Simulation summary

With r2SCAN, we obtain for Na2ZnGeO4 (Pna21) a volume of 13.2 Å³/atom. Measurements on Na2ZnGeO4 (Pc) find a volume of 13.26 Å³/atom (diffraction).